DFT results

Crystal, Space group, System, Method, Remark, Result, observed
orthorhombic In2AuPt3Ce4, No. 38, -, WC, -, average DOS within approximately ±0.2 eV of the Fermi level 1.911 states/eV per atom, -
VWMoMn, P-43m, -, MACE-MPA-0 (machine-learned potential), -, bulk modulus K 265 GPa, -
Cu4Lu4Se7S, Imm2, -, PBEsol, -, hole effective mass (harmonic mean over directions) 1.098 m_e, -
rhombohedral InLuC3N6, No. 146, -, r2SCAN, -, average electron effective mass 0.67 m_e, -
monoclinic InCuCoSb, No. 10, +1.6% [010] uniaxial strain, r2SCAN, -, average DOS within approximately ±0.2 eV of the Fermi level 0.466 states/eV per atom; elastic strain energy 1.689 meV per atom; stress along the uniaxial loading direction (positive for tension) 2.010 GPa, -
IrF4, Fdd2, at 2.5 GPa, CHGNet 0.3.0 (machine-learned potential), -, atomic volume 12.6 Å3/atom, -
orthorhombic PbCdPSb, No. 24, -, PET-OMat-S (machine-learned potential), -, atomic volume 32.6 Å3/atom, -
tetragonal IrCr5, No. 123, "+3% (001) biaxial strain, out-of-plane dimension fixed", PBEsol, doubtful, magnetic moment 0.34 μB per atom, -
cubic EuB6, No. 221, -, PET-OMat-S (machine-learned potential), -, polycrystalline shear modulus in the Voigt-Reuss-Hill approximation 86.81 GPa; aggregate Young's modulus Y (VRH) 217.5 GPa; C11 410.9 GPa; C12 14.55 GPa; C44 46.20 GPa; Voigt-Reuss-Hill Poisson ratio ν_VRH 0.253, "C11 415 GPa (single crystal, 200 K, ultrasonic), C12 42 GPa (single crystal, 200 K, ultrasonic), C44 60 GPa (single crystal, 200 K, ultrasonic)"
rhombohedral GaRu2Mn, No. 166, "biaxial ε∥ = -1.5%, (10-10) plane", PET-OMat-S (machine-learned potential), -, elastic strain energy 8.124 meV per atom; average of the two in-plane principal stresses (tension taken as positive) -6.592 GPa, -
orthorhombic CoVGe, No. 62, "+2% (100) biaxial strain, out-of-plane dimension fixed", PBEsol, -, average DOS within approximately ±0.4 eV of the Fermi level 1.014 states/eV per atom; elastic strain energy 14.59 meV per atom; average of the two in-plane principal stresses (tension taken as positive) 9.036 GPa, -
CSe2, P42/mnm, at 4.5 GPa, LDA, without LO-TO splitting, highest optical phonon frequency at Γ 1298 cm⁻¹, -
Cr3SnN, Pm-3m, -, r2SCAN, -, formation energy per atom -0.24 eV per atom, -
triclinic ReTe2Cl12, No. 2, +2.4% [001] uniaxial strain, r2SCAN+rVV10, -, atomic volume 27.1 Å3/atom, unstrained ReTe2Cl12 (R-3): volume 28.20 Å³/atom (diffraction)
rhombohedral LaFCl2, No. 160, "uniaxial strain ∥ [1-100]: +1.5%, transverse dimensions constant", HSE06+D3, -, average electron effective mass 1.33 m_e, -
VMoSe4, Cm, -, rVV10, -, average DOS within approximately ±0.2 eV of the Fermi level 0.674 states/eV per atom, -
trigonal LiGeBiSe3, No. 156, -, MACE-MPA-0 (machine-learned potential), -, bulk modulus K 36 GPa, -
tetragonal CaK2Cl4, No. 139, -, r2SCAN, -, formation energy per atom -2.41 eV per atom, -
Sc4C3, I-43d, -2.4% biaxial strain in the (110) plane, HSE06, -, atomic volume 12.9 Å3/atom, -
monoclinic Al2SrO4, -, "biaxial ε∥ = -1%, (100) plane", r2SCAN, -, average electron effective mass 0.43 m_e, -
trigonal AlGa5As4Sb2, No. 156, "biaxial ε∥ = +2.4%, (0001) plane", N12, -, atomic volume 25.4 Å3/atom, -
tetragonal Al3Ag4MgCa2, No. 115, -, LDA, doubtful: it includes the strain energy of another functional's geometry, formation energy per atom -0.28 eV per atom, -
rhombohedral ZnHg4Se2Te3, No. 160, [0001]–[1-100] shear strain: +4.5%, r2SCAN, -, elastic strain energy 2.597 meV per atom; shear stress τ 0.585 GPa, -
monoclinic TaLuSe4, No. 13, [001]–[010] shear strain: +5.4%, PET-OMat-S (machine-learned potential), -, elastic strain energy 4.587 meV per atom; shear stress τ 1.119 GPa, -